First-principles data

compound	symmetry	case	functional	remark	result	measured
TaP	Cmcm	-	AM05	-	theoretical bandgap energy 0.00 eV	TaP (I41md): band gap 0 eV (metallic, no gap)
MgAl2PbO6	R3	-	r²SCAN	-	atomic volume 10.0 A^3/atom	-
CoRu5	Amm2	-	HSE	doubtful: it includes the strain energy of another functional's geometry	E_f 0.10 eV atom⁻¹	-
CuV2O6	P-1	[001] axis strained uniaxially by +1%	HSE	-	maximum atom-resolved spin moment 0.769 μB	unstrained CuV2O6 (triclinic, P-1): ordered moment 0.72 μB (for Cu, 0 K, powder neutron diffraction with NMR extrapolation)
FeRh2Ga	P4/mmm	-	SCAN+rVV10	-	density of states within about 0.2 eV of the Fermi energy 0.448 states/eV per atom; mean carrier speed at the Fermi energy 3.977 10⁵ m/s; spin polarization near EF -51.17 %; maximum atom-resolved spin moment 3.355 μB	-
Sn3Se2Te4	P-6m2	-	r2SCAN+rVV10	-	D_calc 6.275 g/cm^3; avg. NN distance rNN 2.909 Å; a-axis lattice constant 4.084 Å; length of lattice vector c 18.77 Å; mean Sn-site bond distance (CN = 6) 3.002 Å	-
Mn2FeGa3	P4/mmm	-	LDA	doubtful: it includes the strain energy of another functional's geometry	E_f -0.01 eV atom⁻¹	-
33R-SiC	-	+2.4% equibiaxial strain in (10-10)	GGA-PBEsol	-	hole effective mass (harmonic mean over directions) 0.638 m_0; total energy per atom referenced to zero strain 19.41 meV/atom; half-trace of the in-plane stress tensor (compression negative) 12.12 GPa	unstrained SiC (6H, P63mc): hole mass 1 m_e
α-Mg2C3	-	P = 3 GPa	HSE	-	maximum first-shell C–neighbour separation r_max 1.317 Å; ΔV/V -2.928 %	-
CdZnGeO4	P2/m	-	MACE-MPA-0 (machine-learned potential)	without LO-TO splitting	top zone-centre optical mode 625 cm-1	-
VRu3O8	C2/m	P = 5 GPa	r²SCAN	-	density of states within about 0.4 eV of the Fermi energy 0.580 states/eV per atom	-
ordered Mg0.5Cd0.5Se0.5Te0.5	R3m	+1% equibiaxial strain in (10-10)	evGW0@PBEsol	-	theoretical smallest direct gap 1.818 eV	-
TiCoNiAl	P4222	-	PET-OMat-S (machine-learned potential)	-	compression modulus 157 GPa	-
Kr	Im-3m	-	r2SCAN+D4	doubtful: it includes the strain energy of another functional's geometry	energy with respect to the hexagonal close-packed structure 2.99 meV/atom	-
Ni6PdCo	P4/mmm	-	MACE-MPA-0 (machine-learned potential)	-	E_f 0.02 eV atom⁻¹	-
Cd2Hg3ZnS6	Cm	at 4 GPa	r2SCANh	-	theoretical bandgap energy 1.32 eV	-
RuO4	C2/c	+2% equibiaxial strain in (001)	HSE06+D3	-	maximum first-shell O–neighbour separation r_max 1.671 Å; relative change in the (001) interplanar spacing -0.929 %	-
La6IrO12	R-3	+2% equibiaxial strain in (0001)	GGA-PBEsol	-	net magnetic moment μ 0.16 Bohr magnetons per atom	-
TaMnIr2	Pmmm	-0.75% equibiaxial strain in (001)	GGA-PBEsol	not the ground state	atomic volume 14.1 A^3/atom	-
VSn2S4Se2	C2/m	on the lattice of TaSn2S4Se2	vdW-DF	-	net magnetic moment μ 0.12 Bohr magnetons per atom	-
HfZrCuAuSn4	Pmm2	-	MACE-MPA-0 (machine-learned potential)	-	atomic volume 20.9 A^3/atom	-
KNiCl3	Pm-3m	-	HSE	not the ground state; doubtful; without LO-TO splitting	top zone-centre optical mode 254 cm-1	-
Ta10FeCo	I4/mmm	-	SevenNet-0 (machine-learned potential)	-	C44 22.01 GPa; Poisson's ratio νH in the Hill approximation 0.452; longitudinal sound velocity vl (polycrystalline) 3.857 km/s; speed of sound (shear waves, polycrystal) 1.143 km/s; ΘD (elastic) 150.7 K	-
Ru5Pt2Si2Ge2	P3m1	P = 10 GPa	r²SCAN	-	density of states within about 0.4 eV of the Fermi energy 0.688 states/eV per atom	-
Hf3Sb4	I4/mmm	-	vdW-DF3-opt1	doubtful: it includes the strain energy of another functional's geometry	E_f -0.43 eV atom⁻¹	-
Ca2NiO3F	P4/nmm	using the Sr2NiO3F cell parameters	PBEsol+DMFT	-	largest long-lived d-shell local moment in the paramagnetic state 0.992 μB; largest instantaneous d-shell magnetic moment 1.433 μB; mass enhancement factor 3.464	-
CaGeF6	P-31c	-	HSE	-	theoretical smallest direct gap 8.851 eV; median ħω of optical transitions 17.08 eV	-
CoPt2Pd5	I4/mmm	no spin	BEEF-vdW	-	density of states within about 0.4 eV of the Fermi energy 1.911 states/eV per atom	-
Au2AgPd7Sn2	Cm	-	r²SCAN	-	a-axis lattice constant 6.102 Å; length of lattice vector b 9.118 Å; length of lattice vector c 7.255 Å; D_calc 12.49 g/cm^3; avg. NN distance rNN 2.775 Å; angle β between the conventional lattice vectors a and c 102.1 °	-
PdPtB	Fdd2	-	HISS	doubtful: it includes the strain energy of another functional's geometry	configurational energy (Pmn21 ordering taken as zero) -18.45 meV/atom	-
Na2BiSbO4	C2	-	r2SCAN+D3(BJ)	doubtful: it includes the strain energy of another functional's geometry	E_f -1.59 eV atom⁻¹	-
AgCu2PSe4	P-42m	-	MACE-MPA-0 (machine-learned potential)	-	atomic volume 28.7 A^3/atom	-